formula	space group	case	measured	functional	remark	result
LuRhH6	R-3m	-	-	PBEsol	-	bulk modulus 89 GPa
Ti2Ir3Ga	P4/mmm	-	-	PBEsol	-	volume 14.4 Å³ per atom
sodium lithium mercury fluoride NaLiHgF<sub>6</sub>	P312	-	-	HSEsol	without LO-TO splitting	highest zone-center phonon 478 cm⁻¹
Ca-Ni compound Ca<sub>4</sub>Ni	Pm-3m	-	-	PBEsol	-	density of states within about 0.2 eV of the Fermi level 0.692 states/eV per atom; shear modulus (Hill average) 15.69 GPa; Young's modulus (Hill average) 39.27 GPa; elastic constant C11 50.59 GPa; elastic constant C12 14.26 GPa; elastic constant C44 14.22 GPa
rock salt barium oxide	Fm-3m	(001)-plane biaxial strain: -1%	unstrained BaO (NaCl type, Fm-3m): smallest direct gap 3.98 eV (single crystal, 2 K, direct gap at X point)	HSE06	-	theoretical smallest direct gap 3.182 eV
Al5P3As2	I-4m2	-	-	GFN1-xTB (tight binding)	without LO-TO splitting	highest zone-center phonon 425 cm⁻¹
rubidium gold iodide Rb<sub>2</sub>AuI	Cmcm	-	-	PBEsol	-	elastic Debye temperature 107.7 K
vanadium tungsten molybdenum silicide VWMo<sub>2</sub>Si<sub>8</sub>	Pmmm	-	-	PBEsol+DMFT	-	theoretical band gap 0.00 eV
TaNb3W2Mo2	I4mm	-	-	LDA	-	density of states within about 0.4 eV of the Fermi level 0.696 states/eV per atom
ordered Ge<sub>0.5</sub>Si<sub>0.5</sub>C	P-4m2	at 5 GPa	-	GFN1-xTB (tight binding)	-	volume 11.5 Å³ per atom
Zn-Pt-Ag compound Zn<sub>2</sub>PtAg	P4/mmm	-	-	r²SCAN+SOC	-	volume 14.9 Å³ per atom
2-manganese tetraphosphide	P-1	-	volume 14.61 Å³/atom (diffraction)	LDA	-	volume 14.0 Å³ per atom
Zr2Ni2Sn	Cmmm	-	-	HSE06	without LO-TO splitting	highest zone-center phonon 251 cm⁻¹
ordered Sn<sub>0.4</sub>Ge<sub>0.6</sub>Se<sub>0.2</sub>Te<sub>0.8</sub>	R3m	(11-20)-plane biaxial strain: -1.6%	-	revPBE0+SOC	-	theoretical smallest direct gap 0.884 eV
potassium thallium lead iodide KTlPbI<sub>4</sub>	Cm	-	-	r2SCAN	-	volume 43.9 Å³ per atom
ZnBiTe	Pmn21	-	-	r2SCAN	-	theoretical band gap 0.00 eV
InGa2P3	I-4m2	+3% biaxial strain in the (001) plane, other dimensions held	-	AM05	-	theoretical band gap 0.82 eV
copper magnesium aluminum telluride CuMg<sub>2</sub>AlTe<sub>4</sub>	I-42m	-	-	PBEsol+U	-	hole mass (harmonic mean over directions) 0.333 m_e
strontium indium iodide SrIn<sub>2</sub>I<sub>4</sub>	C2/m	at 1 GPa	-	PBEsol	-	static dielectric constant 14.5
Ta-Nb compound Ta<sub>2</sub>Nb	I4/mmm	-	-	BEEF-vdW	-	elastic Debye temperature 258.5 K
Ga<sub>2</sub>AlBP<sub>4</sub>	P3m1	(10-10)-plane biaxial strain: -1.5%	-	PBEsol	-	theoretical smallest direct gap 0.496 eV
aluminum vanadate (AlVO<sub>4</sub>)	F-43m	at 6 GPa	-	HSE12s	-	theoretical band gap 5.50 eV
tungsten ruthenium silicide WRu<sub>2</sub>Si	P4/mmm	-	-	PET-OMAD-S (machine-learned potential)	-	volume 13.4 Å³ per atom
Mg-Pt-Ag compound Mg<sub>2</sub>PtAg	Fm-3m	-	-	HSE12s	-	theoretical band gap 0.00 eV